According to r2SCAN+rVV10, Ti₃S₅Se (Cm) (at the lattice parameters of Ge₃S₅Se) has an average nearest-neighbor distance ⟨d_NN⟩ of 2.423 Å and a mean distance d_avg of the 6 nearest atoms from the Ti site of 2.446 Å.
At the r2SCAN level, LuCsO₂ (P6₃/mmc) shows a formation energy from the elements of -2.87 eV atom⁻¹.
According to HSE06, Nb₃HfS₆ (R3̄) has a calculated band gap E_g of 1.12 eV.
At the HSEsol level, Au₅Cr (Cmmm) ((001)-plane biaxial strain: -2.25%) shows a magnetization M of 0.00 μB per atom.
At the r2SCAN+D3(BJ)-ATM level, Au₅Ta (C2/m) ((001)-plane biaxial strain: -1.5%) shows a density of electronic states g(E) within roughly 0.2 eV on either side of the Fermi level of 0.415 states/eV per atom and a direction-averaged in-plane stress σ_ip (positive for tension) of -2.472 GPa.
According to HSE06, Cd3STe2 (C2) has a calculated lowest direct bandgap of 0.886 eV.
According to WC, Mo₃ZrC₂N₂ (Pmmm) has a density of electronic states g(E) within roughly 0.2 eV on either side of the Fermi level of 0.659 states/eV per atom.
At the PBEsol level, BaSr2W2O9 (R3m) shows a formation energy from the elements of -2.75 eV atom⁻¹.
According to PBEsol, VZrSb (I4/mmm) has a bulk modulus K of 138 GPa.
At the r2SCAN level, In₅N₂P₂Sb (R3m) shows a formation energy from the elements of 0.02 eV atom⁻¹.
At the PBEsol level, γ-CuBr (F-43m) (at 1.5 GPa) (remark: without LO-TO splitting) shows an ω_max(Γ) of 157 1/cm. Experimentally, CuBr (F-43m) at ambient pressure has a highest zone-centre phonon of 138 cm⁻¹ (single crystal, 80 K, Raman).
According to HSE06, Cd4HgSeTe4 (R3m) has a calculated lowest direct bandgap of 0.770 eV.
According to PBEsol, In₄Se₅S (Pm) has a volume of 26.2 Å³ per atom.
At the PET-MAD-S 1.6 (machine-learned potential) level, MgLiCuZn (F-43m) shows a volume of 15.0 Å³ per atom.
At the PBEsol level, PtAu2Zn (P4mm) shows a resistivity ρ at 300 K of 4.8 μΩ-cm.
According to BLYP, PtSi₄C₄Sn (P3m1) ((112̄0)-plane biaxial strain: +1%) has a density of electronic states g(E) within roughly 0.2 eV on either side of the Fermi level of 0.145 states/eV per atom, a strain energy of 2.818 meV per atom and a direction-averaged in-plane stress σ_ip (positive for tension) of 3.354 GPa.
At the PBEsol level, BiCa₂K₂As (P4mm) ((001)-plane biaxial strain: +1.5%) shows a lowest optical phonon frequency at Γ (imaginary shown as negative) of 40.17 1/cm.
At the optB86b-vdW level, AsP₃O₄F₄ (P1) (remark: doubtful: it includes the strain energy of another functional's geometry) shows an E_mix (ref. AsOF and POF, both Cc) of -2.520 meV per atom.
According to PBEsol, Pt₂Nb (Immm) has a calculated band gap E_g of 0.00 eV.
At the MACE-MPA-0 (machine-learned potential) level, Nb₅TaAsP₅ (Imm2) shows a formation energy from the elements of -0.90 eV atom⁻¹.
According to HISS+SOC, Ag₂CaBaAsP (C2/m) has a calculated band gap E_g of 0.75 eV.
According to PBEsol, Rh₉V₂Hf (P3̄m1) ((0001)-plane biaxial strain: +0.8%) (remark: without LO-TO splitting) has an ω_max(Γ) of 264 1/cm.
According to LDA+U, TaCs₂F₄ (Fmmm) has a calculated band gap E_g of 0.00 eV.
At the PET-OMat-S (machine-learned potential) level, SnGa₄Sb₂Te (I4̄2m) shows a volume of 30.7 Å³ per atom.